Calculated properties

Crystal & Symmetry & Case & experiment & Functional & Result \\
\hline
Ga2 In1 Te3 & C2/m & - & - & r²SCAN+rVV10 & shear modulus 13 GPa; Young's modulus 33 GPa \\
ZnIn2GeN4 & I-42m & - & - & HSE06 with spin-orbit coupling where it matters, over all directions & mean electron effective mass 0.14 m_e \\
Au2 Cd3 K1 & P6/mmm & V_K^{0} & - & r²SCAN & change of the net moment by a vacancy 0.00 μB \\
ordered Ge0.125Si0.875 & P-43m & - & - & r²SCAN, without spin-orbit coupling, over all directions & mean electron effective mass 0.39 m_e \\
Ca6AuIn2 & P42/mnm & - & - & r²SCAN & bulk modulus 31 GPa \\
Sb1 Si1 Te3 & R-3 & - & band gap 0.6 eV (powder, optical absorption edge) & r²SCAN & calculated least direct gap 0.92 eV \\
I3 O9 Tl2 & P-1 & (011) face & - & r²SCAN & surface energy 0.30 J/m2 \\
Fe1 Ge3 V12 & Pmmm & - & - & r²SCAN & elongation of the equilibrium shape 1.01; flatness of the equilibrium shape 1.027; mean surface energy of the equilibrium shape 2.45 J/m²; formation energy of a 5 nm particle -0.055 eV per atom; sphericity of the equilibrium shape 0.97 \\